KVOF4 [P21/c] was studied in DFT-r2SCAN, where its atomic volume equals 14 Å3/atom. In the lab, KVOF4 (P21/c) shows a volume of 14.67 Å³/atom (diffraction).
Lu2ZnO4 [Fd-3m] was studied in DFT-HSE06, where its calculated minimum direct energy gap equals 4.18 eV, its calculated E_g (with SOC) equals 4.15 eV and its calculated lowest direct bandgap including spin-orbit interaction equals 4.15 eV.